Calculated properties

compound	space group	system	functional	remark	result	measured
SiC	Cm	Sb substituting for Si (site 4 of 6), 16.7% Sb	PBE+D2	-	theoretical energy separation between the highest filled and lowest empty states 0.000 eV	-
tetragonal Hf₂V₂GeSi	P4mm	neutral Hf-site vacancy (13-fold site), pure-element reservoirs, 24-atom supercell	PET-MAD-S 1.6 (machine-learned potential)	-	energy of formation 4.20 eV	-
Ti	-	(0001) film, about 14 Å thick, with Nb for the outermost Ti	PBE	-	mean NN distance 2.882 Å; geometric thickness (center to center of the outermost atoms) 11.76 Å; nearest-neighbor distance between a substituted site and the rest of the film 2.910 Å	-
β-Co	-	-	MEAM (force field)	-	polycrystalline longitudinal sound velocity 5.946 km s⁻¹; shear sound speed (polycrystalline) 3.162 km s⁻¹; elastic Debye temperature θD 472.2 K	Debye temperature = 410 K (cubic); Co (P63/mmc): transverse speed of sound = 3000 m/s; Co (hcp, P63/mmc): longitudinal speed of sound = 5730 m/s (293 K)
rhombohedral graphite (C)	R3̄m	sheet, layer count 1	r2SCAN	doubtful	E_vac − EF 4.30 eV	C (graphene, P63/mmc): work function = 4.31 eV (monolayer, film, 300 K, scanning Kelvin probe microscopy with gold-calibrated tip)
hexagonal TiCrN₂	P6̄	-	PET-OMat-S (machine-learned potential)	-	bulk elastic modulus 237 GPa	-
tetragonal ordered Al₀.₅Ga₀.₅Sb	P4̄m2	-	PBE+D4	-	elastic Debye temperature θD 267.3 K	-
HfPtSi	F-43m	(110) surface, 8.6 Å film	PBE	-	mean NN distance 2.548 Å; film thickness t from the outermost nuclear positions 6.575 Å; min. internuclear distance 2.457 Å	-
MoAlB MAB phase	-	-	WC	-	density of states within about 0.2 eV of the Fermi energy 0.238 states/eV per atom	-
4H-SnS2	P63mc	sheet, 2 layers	HSE06+D3(BJ)	-	theoretical energy gap 2.26 eV	bulk SnS2 (4-layer polytype, P63mc): band gap = 2.22 eV (optical absorption)
monoclinic Ti₂Sn₃Se₁₀	C2/m	-	r²SCAN+rVV10	-	density of states within about 0.4 eV of the Fermi energy 0.214 states/eV per atom	-
monoclinic Pb₂ZrTiO₆	Pm	N dopant on an O site (next to 1 Zr), 1 out of 18	PBE	-	cell spin magnetic moment 1 μB; maximum local spin moment 0.484 μB	-
tetragonal BaNi₂As₂ (101)	I4/mmm	slab thickness = 11.6 Å	PBE	doubtful: it includes the strain energy of another functional's geometry	specific surface energy 0.57 J/m^2	-
rhombohedral ZnSiN₂	R3m	Al dopant on a Si site, 1 out of 7	PBEsol	doubtful	cell spin magnetic moment 0.083 μB; maximum local spin moment 0.012 μB	-
L12 Ni₃Pt	Pm3̄m	-	LAK	-	theoretical energy gap 0.00 eV	-
monoclinic WTiMoS₆	Cm	sheet, layer count 1	PBE+D3(BJ)	-	mean NN distance 2.396 Å; geometric thickness (center to center of the outermost atoms) 3.207 Å; a-axis length 3.194 Å; b-axis lattice constant 16.69 Å	-
orthorhombic ordered Ta₀.₅Nb₀.₅N (110)	Cmc2₁	slab thickness = 12.3 Å	vdW-DF-cx	-	E_vac − EF 3.16 eV	-
tetragonal CaPtSi₃	I4mm	Sc dopant on a Ca site, 1 out of 5	LDA	doubtful: it includes the strain energy of another functional's geometry	substitutional energy 0.59 eV	-
MnReS4	P-1	-	PBE+D3(BJ)	-	formation energy -0.68 eV atom⁻¹	-
hexagonal ordered CuTe₀.₅Se₀.₅ (112̄0)	P6̄m2	slab thickness = 6.1 Å	PBEsol	-	density of states within about 0.2 eV of the Fermi energy 0.608 states/eV per atom	-
orthorhombic Si₅C (100)	Imm2	slab thickness = 7.1 Å	PBEsol	-	specific surface energy 1.41 J/m^2	-
NbVAsP	Imm2	(100) surface, 10.0 Å film	PBE	-	theoretical energy gap 0.00 eV	-
Ru2SnSeS2	Pc	-	PET-MAD-S 1.6 (machine-learned potential)	-	Hill shear modulus 81.11 GPa; Young's modulus (Voigt–Reuss–Hill average) 198.5 GPa; isotropic Poisson ratio (VRH) 0.224; polycrystalline longitudinal sound velocity 5.638 km s⁻¹; shear sound speed (polycrystalline) 3.363 km s⁻¹; elastic Debye temperature θD 423.6 K	-
HfSnO4	P2/c	-	PBE	-	ρ_calc 6.988 g/cm^3; mean NN distance 2.070 Å; a-axis length 5.694 Å; b-axis lattice constant 5.692 Å; cell parameter along the c axis 6.032 Å; β (conventional cell) 118.6 °	-
M'-YTaO₄ (010)	P2/c	slab thickness = 11.1 Å	MACE-MPA-0 (machine-learned potential)	-	specific surface energy 0.60 J/m^2	-
orthorhombic GeS	Pnma	sheet, 2 layers	LDA	-	VBM depth below vacuum 5.13 eV	GeS (orthorhombic (GeS-type, Pnma)): ionisation energy = 5.7 eV (photoemission)
tetragonal SnP (100)	-	slab thickness = 7.6 Å	PBEsol	-	specific surface energy 0.74 J/m^2	-
Li15Si4	I-43d	-	PBE	doubtful	density of states within about 0.4 eV of the Fermi energy 0.245 states/eV per atom	-
orthorhombic ordered Sn₀.₇₅Si₀.₂₅O₂	Cmmm	-	HSE06	-	theoretical energy gap 3.11 eV	-
chalcopyrite BeSiN₂	-	neutral antisite Be on the Si sublattice, pure-element reservoirs, 32-atom supercell	PET-MAD-S 1.6 (machine-learned potential)	-	energy of formation 4.68 eV	-
rhombohedral ordered Al₀.₅In₀.₅N	R3̄m	neutral antisite Al on the In sublattice, cell size N_atoms = 28	HSE06@PBE	-	theoretical widest gap in the density of states around EF 3.210 eV; theoretical energy separation between the highest filled and lowest empty states 3.210 eV	Al0.5In0.5N (alloy, wurtzite, P63mc): optical gap = 2.56 eV (film, sputtered on sapphire, degenerate n-type 10^20-10^21 cm-3, Burstein-Moss shifted)
orthorhombic TaWO₄ (010)	Cmmm	slab thickness = 3.5 Å	r2SCAN	doubtful	density of states within about 0.2 eV of the Fermi energy 0.439 states/eV per atom	-